PBEsol+DMFT predicts that Ti₂IrSi₂ [No. 71] has a largest local d moment surviving at long times in the paramagnet of 0.155 μB, a maximum short-time (τ = 0) d-shell moment of 1.637 μB and an effective mass enhancement of 1.139.

r2SCAN predicts that CdIn₂Se₂Te₂ [No. 5] (remark: doubtful) has a static dielectric constant of 11.

PBEsol gives V₄NiPd [No. 65] ((001) biaxial strain, ε = -1.5%) a min. optical phonon freq. at Γ (imag. as negative) of 114.5 cm^-1.

r2SCAN gives Sc₂HfCu [No. 123] (ε_[001] = +0.5%, uniaxial) a min. optical phonon freq. at Γ (imag. as negative) of 102.6 cm^-1.

SevenNet-l3i5 (machine-learned potential) gives GaAl₅SbAs₅ [No. 156] a min. optical phonon freq. at Γ (imag. as negative) of 37.30 cm^-1.

HSE06 predicts that MgAg₂SiTe₄ [No. 121] ((100) biaxial strain, ε = -3%) has a min. optical phonon freq. at Γ (imag. as negative) of 31.56 cm^-1.

HSE06 predicts that AgLaF₄ [No. 123] has a calculated smallest valence-to-conduction band gap at the same k-point of 4.808 eV.

r2SCAN+rVV10 predicts that SrNiSO₆ [No. 149] has a formation energy from the elements of -1.7 eV/atom.

vdW-DF-cx gives Sr₂CdCl₆ [No. 162] (at 1.5 GPa) a volume per atom of 27 Å3/atom.

r2SCAN gives ordered Sn₀.₂₅Ge₀.₇₅ [No. 122] a min. optical phonon freq. at Γ (imag. as negative) of 66.22 cm^-1.

LAK predicts that TiRuNi₂ [No. 123] has a DOS within ~0.2 eV of E_F of 1.135 states/eV per atom and a mean magnitude of the group velocity on the Fermi surface of 2.376 10⁵ m/s.

LDA gives epsilon-indium(II) selenide [No. 187] (at 6 GPa) a volume per atom of 24 Å3/atom.

LDA gives ZrSi2 [Cmcm] a volume per atom of 16 Å3/atom. In experiments on ZrSi2 (Cmcm), the volume is 16.71 Å³/atom (diffraction).

r2SCAN predicts that VCo2Al [Fm-3m] has a DOS within ~0.4 eV of E_F of 0.364 states/eV per atom, a spin polarization near E_F of 88.76 %, a highest Γ-point phonon frequency of the simulation cell of 382.2 cm^-1 and a largest local spin magnetic moment μ_spin of 1.115 μB. As measured, it has an ordered moment of 0.92 μB (for Co).

PBEsol gives Mg4CuGa [I422] a min. optical phonon freq. at Γ (imag. as negative) of 120.7 cm^-1.

HSE06 gives AuPO4 [I-4] a calculated bandgap energy of 3.3 eV.

r2SCAN predicts that PtPdNi₂Si₂ [No. 99] (ε_[001] = +1.6%, uniaxial) has a lattice parameter a of 3.523 Å, a lattice constant c of 6.117 Å, a volumetric mass density of 10.39 g/cm^3, a mean nearest-neighbor separation of 2.334 Å, a smallest first-neighbour distance of platinum of 2.400 Å and a largest Pt–ligand distance in the first coordination shell of 2.987 Å.

r2SCAN predicts that yttrium indate [No. 33] has a static dielectric constant of 24. When YInO3 (P63cm) is measured, the static permittivity is 10 (295 K, impedance spectroscopy).

TASK predicts that Cu₂TeF₆ [No. 162] has a hole eff. mass (directional harmonic avg.) of 2.548 m_0.

HSE06 gives FeSi-type RuSi [P213] a volume per atom of 13 Å3/atom.

r2SCAN gives Sr₂Mn₂OTe₂F₂ [No. 139] a net magnetic moment μ of 0.0 μ_B/atom.

PBEsol gives Sc₂GeC [No. 194] a formation energy from the elements of -0.7 eV/atom.

HSE12s predicts that Cu₂SnTe₃ [No. 44] ((001) biaxial strain, ε = -1.6%) has a total energy per atom referenced to zero strain of 2.989 meV per atom and an average of the two in-plane principal stresses (tension taken as positive) of -1.039 GPa.

r2SCAN gives rhombohedral double perovskite Ba₂BiSbO₆ ((0001) biaxial strain, ε = +2%) (remark: without LO-TO splitting) a highest Γ-point phonon frequency of 657 cm^-1.